Compound, Space group, System, Method, Volume [A^3/atom], observed
ordered In0.5Ga0.25Al0.25As0.75P0.25, Cm, -, r²SCAN+SOC, 24.8, -
wurtzite zinc telluride, P6_3mc, +1.5% [11-20] uniaxial strain, PBEsol, 28.1, unstrained ZnTe (P63mc): volume = 27.59 Å³/atom (diffraction)
AlO (aluminum monoxide), I4/mmm, -, r2SCAN, 12.7, -
RuIn3, P4_2/mnm, +2% (110) biaxial strain, PET-OMAD-S+D3(BJ) (machine-learned potential), 21.9, -
ZnSnF6 (zinc hexafluorostannate), P312, -, r²SCAN+D3(BJ), 12.5, ZnSnF6 (R-3): volume = 13.55 Å³/atom (diffraction)
YIr2B2C, I4/mmm, -, r²SCAN-L, 12.6, -
HfTiGe2C4, P3m1, -, HSE06, 13.3, -
ordered In0.75Ga0.25Sb0.25As0.75, Amm2, -, PBEsol, 28.3, -
Zr4Nb4Al3Ga, Amm2, -, PBEsol, 18.8, -
ZrRu4Si3, P4/mmm, -, MACE-MPA-0 (machine-learned potential), 13.8, -
ScHf4Ti, Amm2, -, PBEsol, 20.9, -
B2NP, P-4m2, -1.2% biaxial strain in the (110) plane, r2SCAN, 8.4, -